Q: What does B3PW91 give for Cs1 Te4 Tl1 Y2 (P-6m2, #187)?
A: The calculated E_gap is 2.19 eV.

Q: What does DFT (LDA) give for LuSbI6 (C2) (remark: doubtful: it includes the strain energy of another functional's geometry)?
A: The E_form is -1.20 eV atom⁻¹.

Experimentally, unstrained Ba2 La1 O6 Ta1 (phase not stated) has a static permittivity of 37.1 (ceramic, microwave frequency).
Q: What does DFT (PBEsol) give for Ba2 La1 O6 Ta1 (C2/m, #12) ((001) biaxial strain, ε = -2%)?
A: The static dielectric constant ε_0 is 33.7.

Measurements on Al1 N1 (F-43m) find a smallest direct gap of 5.93 eV (film, spectroscopic ellipsometry).
Task: estimate the GLLB-SC result for Al1 N1 (P42/mnm, #136) ((110) biaxial strain, ε = -1%).
Answer: calculated minimum direct energy gap 6.355 eV